{"formula": "AlB3N2P2", "sg": "Cm, no. 8", "xc": "GGA-PBEsol", "mean electron mass [electron masses]": 0.46}
{"formula": "O6PbSnZr2", "sg": "P4/mmm, no. 123", "xc": "TASK", "calculated smallest direct gap [eV]": 3.261}
{"formula": "ordered Hf0.25Ti0.75Si", "sg": "Pm, no. 6", "case": "ε = +2.4% along [001], all other strain components zero", "xc": "r²SCAN", "density of states within about 0.2 eV of the Fermi level [states/eV per atom]": 0.271}
{"formula": "NbSSe7W3", "sg": "P3m1, no. 156", "xc": "PBE+D3(BJ)", "volume [Å³ per atom]": 19.8}
{"formula": "Na3AsS4", "sg": "P-43m", "xc": "SevenNet-l3i5 (machine-learned potential)", "remark": "without LO-TO splitting", "top optical phonon [cm⁻¹]": 385}
{"formula": "tetragonal BaO3Ti", "case": "biaxially strained by +1% in the (001) plane", "xc": "HSE", "calculated smallest direct gap [eV]": 3.446, "observed": "unstrained BaO3Ti (tetragonal, P4mm): smallest direct gap = 3.05 eV (single crystal, 298 K, from k^2 extrapolation, optical absorption edge)"}
{"formula": "K4ZnP2", "sg": "R-3m", "case": "+3% shear strain between [0001] and [1-100]", "xc": "MACE-MPA-0 (machine-learned potential)", "energy relative to the unstrained cell [meV/atom]": 0.534, "shear stress [GPa]": 0.169}
{"formula": "AsIn6N5", "sg": "Cm, no. 8", "xc": "GGA-PBEsol", "remark": "doubtful: it includes the strain energy of another functional's geometry", "energy of formation [eV per atom]": -0.05}
{"formula": "AlAs6Ga4In", "sg": "Cm, no. 8", "case": "biaxially strained by +2.4% in the (001) plane", "xc": "MACE-MPA-0 (machine-learned potential)", "volume [Å³ per atom]": 25.5}
{"formula": "Ruddlesden–Popper Li2Nb2O7Sr", "sg": "I4/mmm, no. 139", "case": "under biaxial strain of +2% in the (001) plane, other dimensions fixed", "xc": "GGA-PBEsol", "mean distance to the nearest neighbour [Å]": 2.047, "shortest distance from Sr to its first shell of neighbours [Å]": 2.760, "longest distance from Sr to its first shell of neighbours [Å]": 2.848}
{"formula": "hexagonal InN", "xc": "r²SCAN", "volume [Å³ per atom]": 15.6, "observed": "volume = 15.39 Å³/atom (diffraction)"}
{"formula": "Mo2Se3Te", "sg": "P3m1", "case": "+1.6% biaxial strain in the (0001) plane", "xc": "DFT-LDA", "remark": "doubtful", "mean electron mass [electron masses]": 0.68}
{"formula": "As2BIn2N", "sg": "P3m1, no. 156", "xc": "GGA-PBEsol", "density of states within about 0.2 eV of the Fermi level [states/eV per atom]": 0.120}
{"formula": "Li2O5Si2", "sg": "Ccc2, no. 37", "xc": "r²SCAN", "remark": "doubtful", "hole mass (harmonic mean over directions) [m_e]": 3.865}
{"formula": "scrutinyite-type O2Sn", "case": "biaxially strained by -2% in the (010) plane", "xc": "HSE06@PBE", "calculated smallest direct gap [eV]": 3.236, "observed": "O2Sn (Pbcn): band gap = 3.74 eV (film, optical transmission)"}
{"formula": "AsIn3Sb2", "sg": "Imm2, no. 44", "case": "biaxially strained by +1.5% in the (001) plane", "xc": "r2SCAN+D3(BJ)-ATM", "energy relative to the unstrained cell [meV/atom]": 2.868, "mean in-plane stress, positive in tension [GPa]": 0.930}
{"formula": "CoIn2La", "sg": "Cmcm, no. 63", "xc": "GGA-PBE", "largest spin moment on one atom [μB]": 0.260}
{"formula": "BaSi", "sg": "Cmcm, no. 63", "xc": "DFT-LDA", "remark": "doubtful", "mean Fermi velocity [10⁵ m/s]": 3.104}
{"formula": "YScInN3", "sg": "P3m1", "xc": "GGA-PBE", "mean electron mass [electron masses]": 0.47}
{"formula": "C2HgTi2", "sg": "P4mm, no. 99", "case": "using the Ti2HgN2 cell parameters", "xc": "DFT-LDA", "remark": "doubtful", "density of states within about 0.2 eV of the Fermi level [states/eV per atom]": 0.265}
{"formula": "CaCl2Cs2H2", "sg": "P4/mmm, no. 123", "case": "using the Rb2CaH2Cl2 cell parameters", "xc": "PBE+D3(BJ)", "hole mass (harmonic mean over directions) [m_e]": 2.496}
{"formula": "CrS4V", "sg": "P2/m, no. 10", "case": "biaxially strained by +1% in the (001) plane", "xc": "PBE+D3(BJ)", "longest distance from V to its first shell of neighbours [Å]": 2.346, "strain normal to the (001) plane [%]": -0.953}
{"formula": "CuAu-ordered Ga0.5Al0.5N", "sg": "P-4m2, no. 115", "case": "ε = +3% along [001], all other strain components zero", "xc": "HSE06@PBE", "calculated band gap [eV]": 3.65}
{"formula": "CuTa", "sg": "R-3m, no. 166", "case": "biaxially strained by +2.25% in the (0001) plane", "xc": "LAK", "density of states within about 0.2 eV of the Fermi level [states/eV per atom]": 0.638, "mean Fermi velocity [10⁵ m/s]": 5.295}